LDA predicts that IrRu2 (Immm) has a near-Fermi-level density of states (DOS, window half-width ≈ 0.2 eV) of 0.950 states/eV per atom and a mean Fermi speed of 5.731 10⁵ m/s.

PBEsol predicts that Zr3IrCoNiAl3 (P-6) (remark: without LO-TO splitting) has a highest-frequency Γ mode without LO–TO splitting of 340 cm-1.

r2SCAN predicts that Na3H2At (I4/mmm) (-2% isotropic strain within the (001) plane) (remark: without LO-TO splitting) has a highest-frequency Γ mode without LO–TO splitting of 773 cm-1.

r2SCAN gives SrPtH2 (R-3m) an atomic volume of 16.8 Å^3/atom.

PET-OMat-S (machine-learned potential) predicts that BaSr2Cd (I4/mmm) has an arithmetic mean of the Voigt and Reuss shear moduli of 8.69 GPa, an isotropic Young's modulus in the Voigt–Reuss–Hill (VRH) scheme of 21.38 GPa, a single-crystal elastic constant C11 of 24.21 GPa, a single-crystal elastic constant C12 of 9.31 GPa, a single-crystal elastic constant C13 of 7.97 GPa and a single-crystal elastic constant C33 of 20.63 GPa.

SevenNet-0 (machine-learned potential) gives Ba2SrP2O6 (C2/m) (on the lattice of Ba2SrB2O6) a lowest zone-centre optic mode frequency (negative when imaginary) of 24.01 cm-1.

r2SCAN gives NaLuPo2 (R-3m) a lattice constant a of 4.454 Å, a c-axis lattice parameter of 23.09 Å, a mass density of 7.733 g/cm^3, a mean nearest-neighbour distance of 3.170 Å and an average distance d_avg from Po to the 6 nearest atoms of 3.214 Å.

DSH predicts that scheelite-type BaWO4 (I41/a) (-3% biaxial strain in the (001) plane) has a calculated band gap of 8.14 eV.

r2SCAN predicts that Sn2TaNbO7 (Cm) (+3% strain along the [001] axis, no transverse cell relaxation) (remark: doubtful: two programs disagree under PBEsol) has a maximum distance from Sn to its first-shell neighbors of 2.731 Å.

HISS gives Ga4C3 (R-3m) (+1.6% biaxial strain in the (0001) plane, other dimensions held) a calculated band gap of 1.54 eV.

SevenNet-0+D3(BJ) (machine-learned potential) predicts that LaBiSc2O6 (Imm2) has an atomic volume of 13.2 Å^3/atom.

PBEsol predicts that Zr2MoPd (P4/mmm) has a lowest zone-centre optic mode frequency (negative when imaginary) of 96.92 cm-1.

GFN1-xTB (tight binding) gives TiPt2Se6 (P-3m1) (at 8 GPa) a lowest zone-centre optic mode frequency (negative when imaginary) of -37.50 cm-1.

In the lab, GaAl2N3 (alloy, P63mc) shows a band gap of 4.87 eV (film, optical transmittance and reflectance). HSE06 predicts that GaAl2N3 (I4/mmm) (-2.4% isotropic strain within the (001) plane) has a calculated band gap of 3.98 eV.

r2SCAN+rVV10 gives Cd2Nb2S7 (C2/m) a calculated band gap of 0.71 eV.

Experimentally, CoNi3 (Fm-3m) has a saturation moment per atom of 0.9 μB (extrapolated to 0 K and infinite field, magnetic induction). PBEsol predicts that CoNi3 (I4/mmm) has a total magnetic moment per atom of 0.89 μ_B/atom.

HSE06 predicts that Zr2PdSb3 (P-4m2) (+3% biaxial strain in the (001) plane, other dimensions held) has a lowest zone-centre optic mode frequency (negative when imaginary) of 44.98 cm-1.

LDA predicts that ZrAl2Si (I4/mmm) has a formation enthalpy of -0.52 eV per atom.

PBEsol predicts that Sr2CuInO3Se (P4/nmm) has a lowest zone-centre optic mode frequency (negative when imaginary) of -72.37 cm-1.

SevenNet-0 (machine-learned potential) predicts that Ba3Pb3Sr2Ta4O18 (P-6) has an arithmetic mean of the Voigt and Reuss shear moduli of 13.36 GPa, an isotropic Young's modulus in the Voigt–Reuss–Hill (VRH) scheme of 37.97 GPa, a max. Γ phonon freq. (computed cell) of 777.3 cm-1, an energy of mixing ΔE_mix (reference states: Ba3SrTa2O9 and Pb3SrTa2O9, both in space group P63/m) of 2.833 meV atom⁻¹, a Poisson's ratio (Voigt–Reuss–Hill average) of 0.420 and a longitudinal wave speed c_L in a polycrystal of 3.654 km/s.

LDA+SOC predicts that FrCdI2Cl (P4/mmm) has a bulk modulus B of 31 GPa.

PBEsol gives MgAu2Al (Cm) a near-Fermi-level density of states (DOS, window half-width ≈ 0.2 eV) of 0.228 states/eV per atom, a mean Fermi speed of 10.45 10⁵ m/s, an arithmetic mean of the Voigt and Reuss shear moduli of 33.63 GPa, an isotropic Young's modulus in the Voigt–Reuss–Hill (VRH) scheme of 91.42 GPa, a ħω_p (directional average) of 6.690 eV and a ⟨ρλ⟩ (orientational average) of 12.82 10⁻¹⁶ Ω m².

HSE06+BSE gives Na2O (Pnma) a refractive index at 589 nm including excitonic effects of 2.097.

optB88-vdW gives AlGeP (R3m) a directional harmonic mean hole mass ⟨1/m_h*⟩⁻¹ of 0.168 mₑ.